TiWNiCu [P4mm] by PET-OMat-S (machine-learned potential) -> ΔE_f 0.0 eV atom⁻¹
tetragonal MoRu₃Al₂ [P4/mmm] by PET-OMAD-S (machine-learned potential) -> ΔE_f -0.5 eV atom⁻¹
Cd5STe2Se2 [C2/m] by r²SCAN -> ΔE_f -0.5 eV atom⁻¹
rhombohedral CaZnCdTeO₆ [R3] by GGA-PBEsol -> ΔE_f -1.7 eV atom⁻¹
trigonal MgZn₂O₃ [P-3m1] by HSE -> ΔE_f -1.9 eV atom⁻¹
tetragonal Ag₄Cu [P4/mmm] by SOGGA (remark: doubtful: it includes the strain energy of another functional's geometry) -> ΔE_f 0.1 eV atom⁻¹
monoclinic Sc₂Zr₃C₄ [C2/m] by PET-OMat-S (machine-learned potential) -> ΔE_f -0.8 eV atom⁻¹
hexagonal Ta₂Ni₃Ge [P6₃/mmc] by HSE (remark: doubtful: it includes the strain energy of another functional's geometry) -> ΔE_f -0.3 eV atom⁻¹
monoclinic W₂ReS₄Se₂ [Cm], freestanding sheet, 1L by SG4 (remark: doubtful: it includes the strain energy of another functional's geometry) -> ΔE_f -0.6 eV atom⁻¹
monoclinic Hf₄SeS₃Te₄ [Cm] by r²SCAN+D3(BJ) -> ΔE_f -1.4 eV atom⁻¹
monoclinic Hg₂ZnSeTe₂ [Cm] by MS1 (remark: doubtful: it includes the strain energy of another functional's geometry) -> ΔE_f -0.3 eV atom⁻¹
AlGa5PAs2Sb3 [Cm] by r²SCAN -> ΔE_f -0.3 eV atom⁻¹
Sc4IrCoNi2 [R-3m] by GAM (remark: doubtful: it includes the strain energy of another functional's geometry) -> ΔE_f -0.4 eV atom⁻¹
orthorhombic Ti₃TaC₃ [Cmcm] by GGA-PBEsol -> ΔE_f -0.8 eV atom⁻¹
monoclinic V₂CdCl₆ [C2/m] by r²SCAN+rVV10 (remark: not the ground state) -> ΔE_f -1.6 eV atom⁻¹
monoclinic NbWS₃Se [Pm], freestanding sheet, 1L by r²SCAN+D3(BJ) -> ΔE_f -1.0 eV atom⁻¹
FePSe [P21/c] by GGA-PBEsol -> ΔE_f -0.5 eV atom⁻¹
hexagonal Mg₃La₃PdAu₂ [P-62m] by HSE (remark: doubtful: it includes the strain energy of another functional's geometry) -> ΔE_f -0.7 eV atom⁻¹
tetragonal PtPd₂In [P4/mmm] by AM05 (remark: doubtful: it includes the strain energy of another functional's geometry) -> ΔE_f -0.4 eV atom⁻¹
tetragonal Pu₂Pd₂In [P4/mbm] by GGA-PBEsol (remark: not the ground state) -> ΔE_f -0.6 eV atom⁻¹
monoclinic HfTeSe₄ [P2/m], freestanding sheet, 1L by PET-OMAD-S+D3(BJ) (machine-learned potential) -> ΔE_f -0.5 eV atom⁻¹
orthorhombic SrPb₄Se₅ [Immm] by PET-OMat-S (machine-learned potential) -> ΔE_f -0.9 eV atom⁻¹
tetragonal La₅Cu₄Zn [P4/mmm] by GAM (remark: doubtful: it includes the strain energy of another functional's geometry) -> ΔE_f -0.1 eV atom⁻¹
PdPt5B4 [C2] by r²SCAN+rVV10 (remark: doubtful: it includes the strain energy of another functional's geometry) -> ΔE_f -0.2 eV atom⁻¹
Ca4CdCu3O8 [I4/mmm] by r²SCAN -> ΔE_f -2.0 eV atom⁻¹
rhombohedral lanthanum iron oxide [R-3c] by HSE (remark: doubtful: it includes the strain energy of another functional's geometry) -> ΔE_f -2.7 eV atom⁻¹ [expt.: LaFeO3 (Pnma): formation enthalpy = -2.848 eV/atom (298 K)]
hexagonal Nb₂CuAl₃ [P6₃/mmc] by r²SCAN -> ΔE_f -0.5 eV atom⁻¹
tetragonal La₂Pd₂In [P4/mbm] by r²SCAN+SOC (remark: doubtful: it includes the strain energy of another functional's geometry) -> ΔE_f -0.9 eV atom⁻¹
trigonal CdMn₂Br₆ [P-31m] by rVV10 -> ΔE_f -1.0 eV atom⁻¹
monoclinic Nb₅V [C2/m] by PET-MAD-S 1.6 (machine-learned potential) -> ΔE_f 0.0 eV atom⁻¹
monoclinic Y₅ScNi₂Zn₄ [C2/m] by GGA-PBEsol -> ΔE_f -0.4 eV atom⁻¹
Pt3Ag2 [P-3m1] by r²SCAN -> ΔE_f 0.0 eV atom⁻¹